Relaxed structures from a DFT study of ZnSe (F-43m) with Br on 6.25% of the Se sites (1.4×10²¹ cm⁻³); periodic array of neutral dopants, at the undoped r2SCAN lattice

They can include metastable forms, forms that only their symmetry keeps from distorting, and reference structures, such as a clean host or a free molecule. Many lattices were held, and may come from another functional.

A doped cell (Zn16Se15Br), relaxed in r2SCAN on the undoped crystal's lattice:
{"group": "I-43m", "cell": {"a": 11.333}, "sites": [["Br", "2a", 0, 0, 0], ["Se", "6b", 0, 0, 0.5], ["Se", "24g", 0.0018, 0.2508, 0.2508], ["Zn", "8c", 0.1359, 0.1359, 0.8641], ["Zn", "24g", 0.1237, 0.3755, 0.6245]]}
